Computed values

Within r²SCAN, LaMg2 (space group P63/mmc) is found to have a cell volume per atom of 28.4 Å³/atom. Experiment gives LaMg2 (Fd-3m) a volume of 28.49 Å³/atom (295 K, diffraction).
Within GGA-PBEsol, tetragonal PbTiO3 (space group P4mm) is found to have a cell volume per atom of 12.7 Å³/atom. In experiments on it, the volume is 12.68 Å³/atom (298 K, diffraction).
RbBrF4 (space group I4/mcm) was studied in r2SCAN+rVV10, where its cell volume per atom equals 18.9 Å³/atom.
Within rev-vdW-DF2, Ba2Al2GeSi (space group Pmm2) is found to have a cell volume per atom of 27.7 Å³/atom.
Within vdW-DF3-opt2, AuPO3 (space group C2221) is found to have a cell volume per atom of 15.3 Å³/atom.
Within r²SCAN, Tl2Sr2O3 (space group R-3m) is found to have a cell volume per atom of 20.2 Å³/atom.
Mg3Sb (space group Pm-3m) was studied in r²SCAN, where its cell volume per atom equals 22.4 Å³/atom.
Within r²SCAN, MgPd5As (space group P4/mmm) is found to have a cell volume per atom of 15.7 Å³/atom.
Na5Pb2H (space group Immm) was studied in r²SCAN, where its cell volume per atom equals 27.5 Å³/atom.
Within r²SCAN, Cs2SrV2O7 (space group R-3m) is found to have a cell volume per atom of 21.7 Å³/atom.
L21 Rh2HfAl was studied in r²SCAN, where its cell volume per atom equals 15.3 Å³/atom.
Within optB86b-vdW, Na4Bi2Te (space group I4/mmm) is found to have a cell volume per atom of 29.8 Å³/atom.
Within r²SCAN, Ca2PN3 (space group Cmc21) is found to have a cell volume per atom of 13.8 Å³/atom.
Within r²SCAN, scheelite-type RbTcO4 (space group I41/a) is found to have a cell volume per atom of 18.7 Å³/atom. Measurements on it find a volume of 18.70 Å³/atom (diffraction).
Within r²SCAN, ScGe2 (space group Cmcm) is found to have a cell volume per atom of 18.4 Å³/atom.
La3Ge3Cl2 (space group C2/m) was studied in r2SCAN+rVV10, where its cell volume per atom equals 25.9 Å³/atom. In experiments on it, the volume is 25.76 Å³/atom (diffraction).
Pd2CuZn (space group P4/mmm) was studied in r²SCAN, where its cell volume per atom equals 13.5 Å³/atom.
Within r²SCAN, filled skutterudite CeRu4P12 is found to have a cell volume per atom of 15.4 Å³/atom.
Within r2SCAN+rVV10, KSbF6 (space group R-3) is found to have a cell volume per atom of 14.2 Å³/atom.
CdS (space group Pm-3n) was studied in r²SCAN, where its cell volume per atom equals 31.5 Å³/atom. Measurements on CdS (F-43m) find a volume of 24.81 Å³/atom (diffraction).
Within GGA-PBEsol, L12 ThRh3 is found to have a cell volume per atom of 16.8 Å³/atom. As measured, it has a volume of 17.73 Å³/atom (diffraction).
Within r²SCAN, LiCu3Ti5O6 (space group I4mm) is found to have a cell volume per atom of 10.0 Å³/atom.
Within r2SCAN+rVV10, NaPb2Br5 (space group C2/c) is found to have a cell volume per atom of 29.5 Å³/atom.
Sr6GaGe (space group P-6) (spin-restricted) was studied in r²SCAN, where its cell volume per atom equals 38.5 Å³/atom.